Computed values

crystal & space group & system & expt. & functional & calculated energy gap [eV] \\
\hline
Ga2PtNiN & P4/mmm & at p = 10 GPa & - & HSE06 & 0.00 \\
cubic perovskite SmNiO3 & - & - & - & GGA-PBEsol & 0.00 \\
Pb2SnSTeSe & Cmcm & - & - & HSE06 & 0.53 \\
AuCu & Pm-3m & -1.2% biaxial strain parallel to (001) & - & r²SCAN+D3(BJ) & 0.00 \\
RbMnSb & P4/nmm & using the RbMnBi cell parameters & - & PBEsol+DMFT & 0.64 \\
IrSnSe4 & P2/m & using the IrSnS4 cell parameters & - & HSE06+D3(BJ) & 0.00 \\
In7Pb5 & Pmm2 & +2.25% biaxial strain parallel to (001) & - & GGA-PBEsol & 0.00 \\
PbH2S2 & P-3m1 & - & - & revPBE0 & 2.69 \\
WRu3 & Pm-3m & - & - & GAM & 0.00 \\
BaAu2Al2 & C2/m & at p = 0.5 GPa & - & LDA & 0.00 \\
TiMnIr6 & P-6m2 & - & - & rev-vdW-DF2 & 0.00 \\
ε-TeI4 & - & uniaxial [001] strain of +2.25% & - & r²SCAN & 1.82 \\
CdMgSTe & I-4m2 & at p = 2 GPa & - & PBEsol+D3(BJ) & 0.00 \\
Au3InBi & P3m1 & +3% biaxial strain parallel to (0001) & - & HSE06 & 0.00 \\
Ba2MgS3 & P-3m1 & - & - & GLLB-SC & 4.04 \\
InAl2B5N8 & P3m1 & - & - & HSE06+D3(BJ) & 0.00 \\
Mg2SnSiN4 & I-42m & uniaxial [001] strain of -0.5% & - & vdW-DF2 & 1.56 \\
Al3In3P2N3Sb & Pmm2 & ε_biax = +1% in the (100) plane, all other strains zero & - & HSE06 & 0.00 \\
B2PAs & P3m1 & - & - & HSE06@PBE & 1.68 \\
Ba2ZrHfO6 & P4/mmm & - & - & HSE06 & 4.87 \\
ScPdSn & P-62m & uniaxial [0001] strain of +2% & - & WC & 0.00 \\
ScZr2Au3Al3 & Amm2 & - & - & HISS+SOC & 0.00 \\
Ga2TeSe & P-6m2 & P-6m2 site ordering, fraction of unlike pairs = 33% & GaTe0.5Se0.5 (alloy, monoclinic, C2/m): band gap 1.8 eV (nanostructure, photoluminescence) & HSE06+D3 & 1.04 \\
Al2SbP & I-42d & at 2 GPa & - & r²SCAN & 1.02 \\
Ir3Ge & Pm-3m & - & - & HSE06 & 0.00 \\
YFeGe2 & Cmcm & - & - & HSE06 & 0.00 \\
LiAgIn2Se4 & I-4 & +2% biaxial strain parallel to (100) & - & HSE06 & 1.69 \\
Rb2SrCdSb2 & P-4m2 & - & - & AK13 & 1.68 \\
kesterite-type Cu2ZnGeS4 & - & - & band gap 2.07 eV (300 K, optical transmission) & WC & 0.66 \\
Ga3Al2PSb4 & R3m & ε = -3.6% along [11-20], all other strain components zero & - & GGA-PBEsol & 0.00 \\
C6H9N5Pd & P-1 & at p = 8 GPa & - & DD-r²SCANH & 5.39 \\
AgNi8In3 & R3m & - & - & mBEEF & 0.00 \\